Computed values

| Crystal | Space group | System | Functional | Remark | Result | experimental value |
|---|---|---|---|---|---|---|
| ZrSnSSe3 | - | sheet | SevenNet-l3i5 (machine-learned potential) | - | formation enthalpy -0.85 eV/atom | - |
| SnSiGe2 | R3m | neutral Si vacancy, 28-atom cell | rSCAN | - | density of electronic states g(E) within roughly 0.4 eV on either side of the Fermi level 0.198 states/eV per atom | - |
| ordered Ga0.25Sc0.75N | P4/mmm | - | PBE | - | cell length a 3.164 Å; c lattice constant 8.896 Å | - |
| Pt2PbO4 | P-1 | - | PBE | doubtful | density of electronic states g(E) within roughly 0.4 eV on either side of the Fermi level 0.301 states/eV per atom | - |
| NiFe | P-6m2 | (11-20)-oriented surface, 6.2 Å film | PBEsol | - | density of electronic states g(E) within roughly 0.2 eV on either side of the Fermi level 1.052 states/eV per atom; spin polarization near E_F -68.51 %; largest single-site spin moment (m_max) 2.957 Bohr magnetons | - |
| MgZnO2 | R3m | - | HSE06 | - | calculated lowest direct bandgap 3.079 eV | MgZnO2 (alloy, P63mc): band gap 4.5 eV (film) |
| lead sesquioxide | P2_1/c | (010)-oriented surface, 8.6 Å film | LDA | - | calculated lowest direct bandgap 1.002 eV | - |
| Hf3ZrSi4S4 | I4mm | - | PBEsol | - | shear modulus (VRH average) 94.92 GPa; E_Hill 233.6 GPa; ω_max(Γ) of the simulation cell 432.3 cm⁻¹; ΔH_mix relative to ZrSiS (P4/nmm) and HfSiS (P4/nmm) 0.200 meV per atom; isotropic Poisson ratio (VRH) 0.231; polycrystalline P-wave velocity 6.062 km s⁻¹ | - |